crystal	space group	lab value	functional	volume [Å³ per atom]
indium bismuthide	I4/m	InBi (P4/nmm): volume = 29.88 Å³/atom (diffraction)	LDA	28.7
Cu2Ni3Ca	Cmmm	-	r2SCAN	13.8
Sn4AuRb3	Pmmn	-	PBEsol	38.2
Hg6Mg2SeSTe6	Pm	-	SG4	31.9
Al4Pt2Ru	C2/m	-	PET-OMat-S (machine-learned potential)	15.4
InHf5	P4/mmm	-	r2SCAN	22.3
GaIr2TiLa	I-4m2	-	PET-OMat-S (machine-learned potential)	19.6
CoPd2	I4/mmm	-	MEAM (force field)	13.5
thallium gallium sulfide	I222	-	PBEsol	22.8
In2CuNi2	P-3m1	-	SevenNet-0 (machine-learned potential)	16.1
VSe2H	R3m	-	PET-OMAD-S+D3(BJ) (machine-learned potential)	13.5
GaRuSr	P4/nmm	-	r2SCAN	23.8